{"compound": "nickel monosilicide (NiSi)", "space_group": "Pmmn", "system": "(001) face, 4.7-Å-thick slab", "method": "PBEsol", "surface energy γ [J/m²]": 1.94}
{"compound": "α-quartz germanium oxide", "method": "MACE-MPA-0 (machine-learned potential)", "cell volume per atom [Å^3/atom]": 14.4, "measured": "volume 13.53 Å³/atom (diffraction)"}
{"compound": "ε-Ti2N", "space_group": "P42/mnm", "system": "(001) surface, 4.6 Å film", "method": "PBEsol", "near-Fermi-level density of states (DOS, window half-width ≈ 0.2 eV) [states/eV per atom]": 1.084}
{"compound": "As2Sb2SeTe5", "space_group": "Pm", "method": "PET-OMat-S+D3(BJ) (machine-learned potential)", "ΔEf [eV atom⁻¹]": -0.07}
{"compound": "orthorhombic barium metasilicate", "method": "MACE-MPA-0 (machine-learned potential)", "cell volume per atom [Å^3/atom]": 16.8}
{"compound": "CuPt-ordered In0.5Ga0.5Sb(11-20) slab", "system": "11.4-Å-thick slab", "method": "PET-OMat-S+D3(BJ) (machine-learned potential)", "surface energy γ [J/m²]": 0.56}
{"compound": "fcc copper(110) slab", "system": "7.6-Å-thick slab", "method": "PBE", "remark": "doubtful", "near-Fermi-level density of states (DOS, window half-width ≈ 0.2 eV) [states/eV per atom]": 0.382}
{"compound": "Co2NiSi6", "space_group": "C2/m", "system": "neutral Ni vacancy, 36-atom cell, from the pure elements", "method": "PBEsol", "E_f [eV]": 2.53}
{"compound": "AuCu3-type ScIn3(111) slab", "space_group": "Pm-3m", "system": "5.1-Å-thick slab", "method": "LDA", "remark": "doubtful", "near-Fermi-level density of states (DOS, window half-width ≈ 0.2 eV) [states/eV per atom]": 0.990}
{"compound": "potassium nitrate (KNO3)", "space_group": "R3m", "system": "Na incorporated on the K sublattice, 1 in every 7 substituted", "method": "r2SCAN", "calculated largest eigenvalue gap in the neighborhood of the Fermi level [eV]": 3.462, "calculated highest occupied to lowest unoccupied eigenvalue gap [eV]": 3.462}
{"compound": "In3PSb2(010) slab", "space_group": "Imm2", "system": "13.4-Å-thick slab", "method": "revTPSS", "ionisation energy [eV]": 4.58}
{"compound": "ZrSiC2", "space_group": "P3m1", "system": "Ta substituting for Zr (site 1 of 2), 1 in 8", "method": "PBE", "substitutional energy [eV]": 0.20}
{"compound": "4H-silicon carbide(10-10) slab", "space_group": "P6_3mc", "system": "8.0 Å thick hydrogen-passivated film", "method": "PBE0@PBE", "electron affinity (EA) [eV]": 1.57}
{"compound": "AlInP2", "space_group": "P-4m2", "method": "SevenNet-0 (machine-learned potential)", "Debye temperature (elastic) [K]": 340.7}
{"compound": "Sc5InN6", "space_group": "C2/m", "system": "Si incorporated on the N sublattice (next to 1 In and 5 Sc), 1 in every 12 substituted", "method": "r2SCAN", "remark": "doubtful: it includes the strain energy of another functional's geometry", "substitutional energy [eV]": 7.03}
{"compound": "WTi3O8", "space_group": "Cmmm", "system": "Ta incorporated on the Ti sublattice (site 1 of 2), 1 in every 6 substituted", "method": "PBEsol", "substitutional energy [eV]": 1.17}
{"compound": "CuAgInSn(11-20) slab", "space_group": "P3m1", "system": "8.5-Å-thick slab", "method": "PBEsol", "electron work function [eV]": 4.30}
{"compound": "HfSn2SiO8", "space_group": "P-1", "method": "PBE0", "remark": "doubtful: it includes the strain energy of another functional's geometry", "ΔH_mix relative to Sn3SiO8 (R-3) and Hf3SiO8 (R-3) [meV/atom]": -5.510}
{"compound": "HgZnTe2", "space_group": "P3m1", "system": "(11-20) surface, 4.4 Å film", "method": "PBEsol", "mean distance to the closest neighbouring atom [Å]": 2.605, "film thickness measured between the outermost atomic centers [Å]": 2.910, "smallest interatomic separation [Å]": 2.559}
{"compound": "InGa2AlO6", "space_group": "R3", "system": "neutral O vacancy (site 1 of 2), 40-atom cell, from the pure elements", "method": "PBEsol", "E_f [eV]": 4.18}
{"compound": "hcp metallic lead", "space_group": "P6_3/mmc", "method": "EAM (force field)", "cell volume per atom [Å^3/atom]": 30.4, "measured": "volume 29.31 Å³/atom (diffraction)"}
{"compound": "Zr2CO(10-10) slab", "space_group": "R-3m", "system": "3.8-Å-thick slab", "method": "LDA", "near-Fermi-level density of states (DOS, window half-width ≈ 0.2 eV) [states/eV per atom]": 0.600}
{"compound": "LaIrSi3(100) slab", "space_group": "I4mm", "system": "6.4-Å-thick slab", "method": "r2SCAN", "remark": "doubtful", "near-Fermi-level density of states (DOS, window half-width ≈ 0.2 eV) [states/eV per atom]": 0.339}
{"compound": "rock salt lead(II) telluride(110) slab", "system": "9.3-Å-thick slab", "method": "PBE", "mean distance to the closest neighbouring atom [Å]": 3.079, "film thickness measured between the outermost atomic centers [Å]": 7.270, "smallest interatomic separation [Å]": 3.070}